| formula | symmetry | case | functional | remark | result | observed |
|---|---|---|---|---|---|---|
| C2 Mo1 Ta1 | C2/m | - | MACE-MPA-0 (machine-learned potential) | - | formation energy -0.3 eV/atom | - |
| N4 Nb2 Ta1 Zr1 | R-3m | - | MACE-MPA-0 (machine-learned potential) | - | shear modulus (Hill average) 72.61 GPa; Young's modulus (Hill average) 202.3 GPa; elastic constant C11 419.9 GPa; elastic constant C12 237.7 GPa; elastic constant C13 296.1 GPa; elastic constant C33 346.2 GPa | - |
| Sb8 Se3 Te1 | P3m1 | (0001) biaxial strain, ε = -1.2% | PBE | - | computed band gap 0.0 eV | - |
| Al1 Ga1 N1 P1 | Pmm2 | - | PBE | - | lattice constant a 3.510 Å; lattice constant b 3.573 Å; lattice constant c 4.948 Å; density 3.792 g/cm³; mean distance to the nearest neighbour 2.084 Å; shortest distance from N to its first shell of neighbours 1.975 Å | - |
| Al1 N4 Sc2 Y1 | Cmme | - | PBE | - | volume 12 Å³/atom | - |
| N2 Nb1 Zr1 | Pmm2 | in the TaNbN2 lattice | PBEsol | - | density of states within about 0.2 eV of the Fermi level 0.467 states/eV per atom; mean Fermi velocity 3.701 10⁵ m/s | - |
| Au1 Zn2 | Fm-3m | - | PBEsol | - | density of states within about 0.2 eV of the Fermi level 0.357 states/eV per atom; mean Fermi velocity 11.44 10⁵ m/s | - |
| Li2 Mg1 Pb1 | Fm-3m | - | MS2 | - | formation energy -0.3 eV/atom | - |
| Al5 Cu1 | P-3m1 | in the TiAl5 lattice | LDA | - | density of states within about 0.4 eV of the Fermi level 0.373 states/eV per atom | - |
| Bi1 Na1 O6 Sn2 | P4/mmm | - | PBEsol | - | volume 13 Å³/atom | - |
| SrPbHf2O6 | Fm-3m | - | PBEsol | doubtful | hole mass (harmonic mean over directions) 1.450 m_e | - |
| Gd3AlC | Pm-3m | +1% biaxial strain in the (001) plane, other dimensions held | LDA | - | largest spin moment on one atom 6.953 μB | - |
| CdTe | Fm-3m | on the lattice of MnTe | PBE | - | Poisson's ratio (Hill average) 0.370; longitudinal speed of sound in a polycrystal 4.244 km/s; transverse speed of sound in a polycrystal 1.928 km/s; elastic Debye temperature 224.6 K | unstrained CdTe (cubic, F-43m): Debye temperature 160 K; unstrained CdTe (zincblende, F-43m): Poisson's ratio 0.41, longitudinal speed of sound 3.4 km/s (300 K), transverse speed of sound 1.7 km/s (300 K) |
| spinel CoRh2O4 | - | at 2 GPa | RPBE+U | - | largest spin moment on one atom 2.736 μB | CoRh2O4 (Fd-3m): ordered moment 3.11 μB (for Co, at 4 K, by neutron diffraction, on a powder) |
| Co2 Mn3 Ni1 | P4/mmm | (001) biaxial strain, ε = +1.6% | PBE | - | strain normal to the (001) plane -1.524 % | - |
| Cl1 Cs1 O3 | R3m | (11-20) biaxial strain, ε = -0.75% | PBE | - | lattice constant a 6.455 Å; lattice constant c 8.817 Å; density 3.366 g/cm³; mean distance to the nearest neighbour 1.863 Å; shortest distance from Cl to its first shell of neighbours 1.510 Å; longest distance from Cl to its first shell of neighbours 1.510 Å | unstrained Cl1 Cs1 O3 (R3m): a = 6.424, c = 8.254 Å (298 K, X-ray diffraction), density 3.568 g/cm³ |
| wurtzite-derived ZnSiN2 | - | ε_[010] = -1.5%, uniaxial | PET-OMAD-S (machine-learned potential) | - | volume 10 Å³/atom | - |
| PbSnCl4 | R-3m | - | LDA | - | hole mass (harmonic mean over directions) 1.544 m_e | - |
| Bi4As | I4/mmm | - | LAK | - | density of states within about 0.2 eV of the Fermi level 0.610 states/eV per atom | - |
| Au3 I1 P1 Rb1 | P3m1 | [11-20]–[0001] shear strain: +3% | LDA | doubtful: the gap is so narrow that the bands may be crossed or inverted | computed smallest direct gap 0.446 eV | - |
| ZrTe2 | Cmc21 | - | r2SCAN+rVV10 | - | volume 32 Å³/atom | - |
| CsYHf2O6 | P4/mmm | - | MACE-MPA-0 (machine-learned potential) | - | shear modulus (Hill average) 80.99 GPa; Young's modulus (Hill average) 208.9 GPa; elastic constant C11 279.8 GPa; elastic constant C12 102.7 GPa; elastic constant C13 95.17 GPa; elastic constant C33 348.9 GPa | - |
| Br8 Cu1 Sb1 Sn2 | P4mm | - | HSE06 | - | computed band gap 1.6 eV | - |
| Al1 As1 | - | (001) biaxial strain, ε = +0.5% | PBEsol | - | hole mass (harmonic mean over directions) 0.215 m_e; energy relative to the unstrained cell 0.379 meV/atom; mean in-plane stress, positive in tension 0.515 GPa | - |